DFT results

monoclinic Ag₅Au₂ [C2/m, no. 12], (100) biaxial strain, ε = -2% / r2SCAN / atomic volume 17.2 Å^3/atom
tetragonal Sc₂RuNi [P4/mmm, no. 123] / PBEsol / atomic volume 15.6 Å^3/atom
Pt5SSe8Te [P3m1], +2% biaxial strain in the (0001) plane / rev-vdW-DF2 / atomic volume 20.9 Å^3/atom
tetragonal TiW₅Al₂ [P4̄m2, no. 115] / vdW-DF2 / atomic volume 16.5 Å^3/atom
tetragonal Ru₅Ir [P4/mmm, no. 123] / MACE-MPA-0 (machine-learned potential) / atomic volume 14.1 Å^3/atom
monoclinic In₂STe₂ [C2/m, no. 12] / r2SCAN+D3(BJ) / atomic volume 34.9 Å^3/atom
Ti5Pb3 [Cmmm] / PET-OMat-S (machine-learned potential) / atomic volume 19.8 Å^3/atom
cubic YFeNi₄ [F4̄3m, no. 216] / rMS-RPBEl / atomic volume 13.4 Å^3/atom
orthorhombic Na₂PbI₄ [Cmmm, no. 65] / HSE06 / atomic volume 40.1 Å^3/atom
triclinic Pb₄H₆Cl₁₀Si₄ [P1̄, no. 2], [100] axis strained uniaxially by -2.4% / r2SCAN+D3(BJ) / atomic volume 25.2 Å^3/atom
rhombohedral MgZn₆S₆Se [R3m, no. 160], (0001) biaxial strain, ε = +1% / PBEsol / atomic volume 20.4 Å^3/atom
tetragonal FeCoAl₂ [P4/mmm, no. 123] / SevenNet-0 (machine-learned potential) / atomic volume 11.7 Å^3/atom
orthorhombic HCdOF [Pmn2₁, no. 31] / SevenNet-0 (machine-learned potential) / atomic volume 12.1 Å^3/atom
trigonal Ga₇AlS₈ [P3m1, no. 156], (0001) biaxial strain, ε = -1% / r2SCAN+D3(BJ) / atomic volume 21.2 Å^3/atom
BeP2 [P21/c], +1% biaxial strain in the (010) plane / PBEsol / atomic volume 16.2 Å^3/atom
cubic H₈N₂ClF [F4̄3m, no. 216], at 2.5 gigapascals / HSE06 / atomic volume 7.4 Å^3/atom
triclinic C₁₀H₁₄O₄Pt [P1̄, no. 2], at 4 gigapascals / r2SCAN+D3(BJ) / atomic volume 7.7 Å^3/atom; vs measured: C10H14O4Pt (P-1) at ambient pressure: volume = 9.54 Å³/atom (200 K, diffraction)
tetragonal barium copper sulfur fluoride (BaCuSF) [P4/nmm, no. 129] / PBEsol / atomic volume 18.2 Å^3/atom
monoclinic MnCoPd₂ [C2/m, no. 12] / LDA / atomic volume 12.9 Å^3/atom
tetragonal RhNi₃Cu₄ [I4/mmm, no. 139], at 20 gigapascals / r2SCAN / atomic volume 10.5 Å^3/atom
YPd [Cmcm] / optB88-vdW / atomic volume 22.3 Å^3/atom
rhombohedral In₂Ga₂BAs₅ [R3m, no. 160] / MACE-MPA-0 (machine-learned potential) / atomic volume 24.2 Å^3/atom
cubic titanium trialuminide (TiAl₃) [Fm3̄m, no. 225] / EAM (force field) / atomic volume 18.3 Å^3/atom
tetragonal Fe₇Sn [I4/mmm, no. 139], [001] axis strained uniaxially by -3% / PBEsol / atomic volume 12.0 Å^3/atom
tetragonal Sr₄ZnO₅ [I4, no. 79] / PBEsol / atomic volume 15.6 Å^3/atom
CsRbSnI6 [I-4m2] / LAK (remark: doubtful) / atomic volume 45.6 Å^3/atom
Hf4AlC2Se [P-6m2] / GAM / atomic volume 16.0 Å^3/atom
RuCu [Pm-3m] / optB88-vdW / atomic volume 12.9 Å^3/atom
cubic HfPd₇ [Fm3̄m, no. 225], at 4.5 gigapascals / PBEsol / atomic volume 14.7 Å^3/atom
monoclinic LuBi₃Mo₄N₁₂ [C2, no. 5] / r2SCAN / atomic volume 15.6 Å^3/atom
trigonal Ag₂CeN₂ [P3̄m1, no. 164], (0001) biaxial strain, ε = +1.2% / r2SCAN-L / atomic volume 15.4 Å^3/atom
pyrochlore-type lanthanum zirconate, at 6 gigapascals / PBEsol / atomic volume 13.6 Å^3/atom; vs measured: La2Zr2O7 (Fd-3m) at ambient pressure: volume = 14.35 Å³/atom (diffraction)